We ran HSEsol on Rh₂PdZn₉ (P4/mmm) and found that its DOS within ~0.4 eV of EF is 0.314 states/eV per atom.
We ran GGA-PBEsol on a neutral O interstitial in CuZn15 (P-6m2) (48-atom cell) and found that its DOS within ~0.4 eV of EF is 0.198 states/eV per atom.
We ran HSE on Mo at the Ta position (Mo_Ta) in TaNb₂W₅ (I4/mmm) (site fraction 1/4) and found that its DOS within ~0.4 eV of EF is 0.411 states/eV per atom.
We ran MS-B86bl on Ca2IrO4 (Cmmm) and found that its DOS within ~0.4 eV of EF is 0.405 states/eV per atom.
When Co (Fm-3m) is calculated with WC, the DOS within ~0.4 eV of EF is 1.157 states/eV per atom, the spin polarization P close to the Fermi level is -65.44 % and the maximum local spin moment is 1.682 Bohr magnetons. In experiments on Co (cubic close-packed (fcc), nanocrystalline, Fm-3m), the ordered moment is 1.8 μB (film, 21.6 nm, for Co, 300 K, SQUID magnetometry).
When CoPdNi (P3m1) is calculated with BEEF-vdW, the DOS within ~0.4 eV of EF is 1.225 states/eV per atom, the spin polarization P close to the Fermi level is -64.81 % and the maximum local spin moment is 1.838 Bohr magnetons.
We ran GGA-PBEsol on Cu substituting for Ni (14-fold site) in ScNi5Al4 (P4/mmm) (1 in 20) and found that its DOS within ~0.4 eV of EF is 0.490 states/eV per atom.
When Fe₁₃Ga₃ (Amm2) is calculated with BEEF-vdW, the DOS within ~0.4 eV of EF is 0.767 states/eV per atom, the spin polarization P close to the Fermi level is -32.38 % and the maximum local spin moment is 2.531 Bohr magnetons.
We ran rMS-RPBEl on Pb substituting for Zr in ZrTe (P-6m2) (1 in 18) and found that its DOS within ~0.4 eV of EF is 0.343 states/eV per atom.
We ran HISS on B substituting for C in Sc5C (R-3m) (1 in 4) and found that its DOS within ~0.4 eV of EF is 0.817 states/eV per atom.
We ran r2SCAN+SOC on SrLa2Ag2Al7 (C2/m) and found that its DOS within ~0.4 eV of EF is 0.409 states/eV per atom.
When YTi₂Ni₉ (R3̄m) is calculated with N12, the DOS within ~0.4 eV of EF is 1.132 states/eV per atom.
When Sn at the Pt position (Sn_Pt) in tetragonal diplatinum silicide (site fraction 1/16) is calculated with WC, the DOS within ~0.4 eV of EF is 0.379 states/eV per atom.
When a neutral Co monovacancy (V_Co) (next to 1 Al, 4 Co and 7 Cu) in Co₄Cu₇Al (Cm) (36-atom supercell) is calculated with r²SCAN, the DOS within ~0.4 eV of EF is 0.561 states/eV per atom, the spin polarization P close to the Fermi level is -45.52 %, the cell spin magnetic moment is 17.18 Bohr magnetons and the maximum local spin moment is 1.767 Bohr magnetons.
When Ru₂Ir₉Ni (P4/mmm) is calculated with GGA-PBEsol, the DOS within ~0.4 eV of EF is 0.979 states/eV per atom.
When Ba₂As (I4/mmm) is calculated with DFT-LDA, the DOS within ~0.4 eV of EF is 0.611 states/eV per atom.
When Ir at the Rh position (Ir_Rh) in CrRh₂Se₄ (P1̄) (site fraction 1/8) is calculated with r²SCAN, the DOS within ~0.4 eV of EF is 0.340 states/eV per atom, the cell spin magnetic moment is 0.043 Bohr magnetons and the maximum local spin moment is 3.378 Bohr magnetons.
When a neutral Ca monovacancy (V_Ca) (site 3 of 3) in Ca₅In (P4/mmm) (24-atom supercell) is calculated with HISS, the DOS within ~0.4 eV of EF is 0.711 states/eV per atom.
When neutral interstitial H (Hᵢ) in YbP (ytterbium monophosphide) (Fm3̄m) (32-atom supercell) is calculated with OFR2, the DOS within ~0.4 eV of EF is 0.115 states/eV per atom.
When a neutral Ir vacancy in Y2VIr3 (R-3m) (24-atom cell) is calculated with HISS+SOC, the DOS within ~0.4 eV of EF is 0.412 states/eV per atom.
We ran r2SCAN+D3(BJ) on Mo at the In position (Mo_In) (6-fold site) in Pt₂In₃ (P3̄m1) (site fraction 1/18) and found that its DOS within ~0.4 eV of EF is 0.292 states/eV per atom, its spin polarization P close to the Fermi level is 11.44 %, its cell spin magnetic moment is 3.111 Bohr magnetons and its maximum local spin moment is 2.481 Bohr magnetons.
We ran GGA-PBEsol on a neutral Ti self-interstitial (Tiᵢ) in Zr₂Ti₃Al (P6̄2c) (36-atom supercell) and found that its DOS within ~0.4 eV of EF is 1.124 states/eV per atom.
We ran r²SCAN on Ag substituting for Cu in LaCu2Al3 (P6/mmm) (1 in 18) and found that its DOS within ~0.4 eV of EF is 0.292 states/eV per atom.
We ran r²SCAN on Ti at the vanadium position (Ti_V) (site 2 of 2) in V₃Mo₅ (P4/mmm) (8.33% Ti-doped) and found that its DOS within ~0.4 eV of EF is 0.641 states/eV per atom.